GeS (R3m, no. 160), under biaxial strain of -2% in the (0001) plane / rev-vdW-DF2 (remark: without LO-TO splitting) / maximum zone-center phonon frequency (no LO-TO splitting) 220 cm⁻¹
AlBa2AsSe6 (P4/mmm, no. 123) / PET-OMat-S (machine-learned potential) (remark: without LO-TO splitting) / maximum zone-center phonon frequency (no LO-TO splitting) 233 cm⁻¹
AlCd (Fd-3m, no. 227) / DFT (LDA) (remark: without LO-TO splitting) / maximum zone-center phonon frequency (no LO-TO splitting) 177 cm⁻¹
ZrHfS4 (P2/m, no. 10), under biaxial strain of +2% in the (100) plane / PBE+D3(BJ) (remark: without LO-TO splitting) / maximum zone-center phonon frequency (no LO-TO splitting) 318 cm⁻¹
PbGe2C (P-6m2, no. 187) / DFT-PBE (remark: doubtful: differences from other cells or methods may come from unequal k-meshes, smearings or other settings; without LO-TO splitting) / maximum zone-center phonon frequency (no LO-TO splitting) 579 cm⁻¹
WRuIrCo (Pmmm), -0.75% uniaxial strain along [100] / DFT-PBEsol (remark: without LO-TO splitting) / maximum zone-center phonon frequency (no LO-TO splitting) 220 cm⁻¹
wurtzite CdO / DFT-PBEsol (remark: without LO-TO splitting) / maximum zone-center phonon frequency (no LO-TO splitting) 436 cm⁻¹; vs expt.: CdO (rocksalt, Fm-3m): highest zone-centre phonon 262 cm⁻¹ (infrared measurements)
Ru2NbTi (P4/mmm, no. 123) / DFT-PBEsol (remark: without LO-TO splitting) / maximum zone-center phonon frequency (no LO-TO splitting) 297 cm⁻¹
TaTe2, two-dimensional (2D) nanosheet / DFT-PBE (remark: without LO-TO splitting) / maximum zone-center phonon frequency (no LO-TO splitting) 216 cm⁻¹
AlCu2Ni (F-43m, no. 216), at 6 GPa / WC (remark: without LO-TO splitting) / maximum zone-center phonon frequency (no LO-TO splitting) 341 cm⁻¹
ZrHfO4 (Pc, no. 7), biaxially strained by +1% in the (010) plane, cell otherwise fixed / DFT-PBEsol (remark: without LO-TO splitting) / maximum zone-center phonon frequency (no LO-TO splitting) 734 cm⁻¹
B2 AlRu (Pm-3m, no. 221), biaxially strained by +2% in the (111) plane, cell otherwise fixed / rev-vdW-DF2 (remark: without LO-TO splitting) / maximum zone-center phonon frequency (no LO-TO splitting) 300 cm⁻¹
Al2ScN3 (Immm, no. 71), in the GaAl2N3 lattice / DFT-PBEsol (remark: without LO-TO splitting) / maximum zone-center phonon frequency (no LO-TO splitting) 732 cm⁻¹
AlGaBi2O6 (P-6m2, no. 187) / SevenNet-0+D3(BJ) (machine-learned potential) (remark: without LO-TO splitting) / maximum zone-center phonon frequency (no LO-TO splitting) 745 cm⁻¹
TaSbO5 (Pm) / DFT (LDA) (remark: without LO-TO splitting) / maximum zone-center phonon frequency (no LO-TO splitting) 905 cm⁻¹
Al3Co (P4/mmm, no. 123), under uniaxial strain of -1.2% in the [100] direction / PET-OMat-S (machine-learned potential) (remark: without LO-TO splitting) / maximum zone-center phonon frequency (no LO-TO splitting) 300 cm⁻¹
cubic diamond (C), under uniaxial strain of -0.5% in the [110] direction / DFT-r2SCAN (remark: without LO-TO splitting) / maximum zone-center phonon frequency (no LO-TO splitting) 1337 cm⁻¹; vs expt.: unstrained C (diamond, Fd-3m): highest zone-centre phonon 1332 cm⁻¹ (single crystal, Raman)
cubic InP (F-43m, no. 216) / DFT-r2SCAN (remark: without LO-TO splitting) / maximum zone-center phonon frequency (no LO-TO splitting) 296 cm⁻¹; vs expt.: highest zone-centre phonon 306.9 cm⁻¹ (zinc blende (B3), confocal micro-Raman)
Ti2N2FBr (Pmm2, no. 25) / SevenNet-0+D3(BJ) (machine-learned potential) (remark: without LO-TO splitting) / maximum zone-center phonon frequency (no LO-TO splitting) 551 cm⁻¹
TaTi2Hf2N5 (Imm2, no. 44) / MACE-MPA-0 (machine-learned potential) (remark: without LO-TO splitting) / maximum zone-center phonon frequency (no LO-TO splitting) 524 cm⁻¹
dhcp Pd (P63/mmc, no. 194) / DFT (LDA) (remark: without LO-TO splitting) / maximum zone-center phonon frequency (no LO-TO splitting) 240 cm⁻¹
WSSe (P-3m1), +2.4% uniaxial strain along [1-100], other dimensions held / GFN1-xTB (tight binding) (remark: without LO-TO splitting) / maximum zone-center phonon frequency (no LO-TO splitting) 420 cm⁻¹; vs expt.: WSSe (Janus 2H-type monolayer, P3m1): highest zone-centre phonon 423 cm⁻¹ (monolayer, 10 K, Raman)
Zr2InRbO6 (I-42m, no. 121), at 2 GPa / revPBE (remark: without LO-TO splitting) / maximum zone-center phonon frequency (no LO-TO splitting) 751 cm⁻¹
InGaN2 (P-4m2) / revPBE+D3(BJ) (remark: without LO-TO splitting) / maximum zone-center phonon frequency (no LO-TO splitting) 611 cm⁻¹